DFT results

At the LDA level, a (11-20) slab of trigonal CaMg2AsSb (No. 156) (slab thickness = 6.7 Å) shows a calculated direct gap E_g,dir of 0.866 eV.
At the sX-LDA level, a (010) slab of orthorhombic PbCdSnTe3 (No. 44) (slab thickness = 12.6 Å) shows a calculated direct gap E_g,dir of 0.223 eV.
According to HSEsol, tetragonal RbNaSe (No. 129) has a calculated direct gap E_g,dir of 2.826 eV and a hole effective mass (harmonic mean over directions) of 1.176 mₑ.
At the HSE06 level, monoclinic YNbO4 (yttrium orthoniobate) (No. 13) shows a calculated direct gap E_g,dir of 5.428 eV. Measurements on YNbO4 (C2/c) find an optical gap of 4.3 eV (luminescence excitation spectrum).
At the r²SCAN+D4 level, a (11-20) slab of hexagonal NaO (disodium peroxide) (No. 194) (slab thickness = 7.4 Å) shows a calculated direct gap E_g,dir of 2.258 eV.
According to r2SCAN, the (100) surface of In3PAs2 (I-4m2) (6.4 Å film) has a calculated direct gap E_g,dir of 1.220 eV. In experiments on bulk In3PAs2 (alloy, F-43m), the band gap is 0.7 eV (0 K, transmission edge and photoluminescence).
At the GAM level, a sheet of InGaSe3 (P21/m) (3 layers) shows a calculated direct gap E_g,dir of 1.278 eV.
According to r²SCAN+D3(BJ), a sheet of USeO5 (P21/m) (1 layer) has a calculated direct gap E_g,dir of 2.593 eV.